Calculated properties

Compound; Space group; System; expt.; Theory; Remark; Computed Eg^dir [eV]
In2Al3N5; R-3m; +2.4% biaxial strain in the (0001) plane, other dimensions held; -; PBE; -; 1.839
Cu3O4V; I-42m; +2% axial strain in the [100] direction; Cu3O4V (I-42m): optical gap = 1.17 eV (roughly, at an unstated temperature, by diffuse reflectance, on a powder); PBE; doubtful: the gap is so narrow that the bands may be crossed or inverted; 0.277
Ge2Sc2Te5; P-3m1; -; -; HSE06; -; 1.061
PbTe; P6_3/mmc; -1.5% isotropic strain within the (0001) plane; unstrained PbTe (rocksalt, Fm-3m): smallest direct gap = 0.32 eV (300 K); PBE; -; 0.282
TiSiO4; P21/c; on the lattice of GeSiO4; -; PBEsol; -; 1.553
In8SSe6Te; R3m; -; -; HSE06@PBE; -; 0.903
alpha-CuInSe2; -; shear strain of +2.25% between the [100] and [001] directions; unstrained CuInSe2 (chalcopyrite, I-42d): band gap = 1.02 eV (300 K); HSE06; -; 0.726
C2GeSi; P3m1; -; -; WC; -; 3.168
zinc-blende SiGe; F-43m; -; -; PBEsol; -; 1.578
orthorhombic perovskite BaO3Ti; -; -; BaO3Ti (tetragonal, P4mm): smallest direct gap = 3.05 eV (single crystal, 298 K, from k^2 extrapolation, optical absorption edge); PBEsol0; -; 4.617
Ca4SeTe3; P-4m2; -; -; rVV10; -; 2.251
Al2BaHfO6; R32; under 6 GPa; -; PBE; -; 3.253
K3Sb; P6_3/mmc; -; band gap = 1.1 eV (hexagonal, Na3As type, n-type); GW (G0W0 from PBE); -; 0.749
zinc-blende GaAs; F-43m; -1.2% biaxial strain in the (110) plane; unstrained GaAs (sphalerite, F-43m): band gap = 1.43 eV (at Γ); GW (G0W0 from PBE); -; 1.031
Cd3ZnSeTe3; R3m; at 0.5 GPa; -; HSE06; -; 1.254
Se2Zr; -; two-dimensional (2D) nanosheet; -; WC; -; 1.095
O6SnSrZr2; Amm2; -; -; r2SCAN; -; 3.787
AlGaInN3; P3m1; -; -; PBE; -; 0.572
C2SiSn; P-4m2; -3% isotropic strain within the (110) plane; -; GW (G0W0 from PBE); -; 2.602
MgO5Zn4; Cm; -0.5% isotropic strain within the (100) plane; Zn0.8Mg0.2O (alloy, Fm-3m): smallest direct gap = 4.73 eV (film, abstract says band gap); HSE06@PBE; -; 2.899
HfO4Ti; I-4m2; under 12 GPa; -; revPBE; -; 2.574
BN; -; two-dimensional (2D) nanosheet; -; PBE0@PBE; -; 6.827
Hf3N4; Fd-3m; -; Hf3N4 (I-43d): band gap = 2.05 eV (soft X-ray absorption and emission spectroscopy); LDA; -; 0.942
ZrPtSi; F-43m; -; -; PBEsol0; -; 3.328
Zn2Cd2SeTe3; C2; -; -; HSE06; -; 1.755
BiSbTe3; R3m; under 4.5 GPa; -; HSEsol; -; 0.162
Al2AsP; R3m; -; -; PBEsol; -; 2.123
AlB2GaN4; Amm2; +1% axial strain in the [100] direction; -; HSE06@PBE; -; 4.554
Sn2ZnS3; P3m1; -; -; LDA; -; 1.402
Ge3N8Si3; C2; -2.4% isotropic strain within the (010) plane; -; PBEsol; -; 2.983
LaBiAl2O6; R32; +1.12% shear strain between [1-100] and [0001]; -; HSE06; doubtful: the cells may differ in a second way, such as a distortion that only some of them made, so their differences needn't come from the stated change; 4.196
Li2NbBiO6; R3; +1% uniaxial strain along [0001]; -; LDA; -; 1.677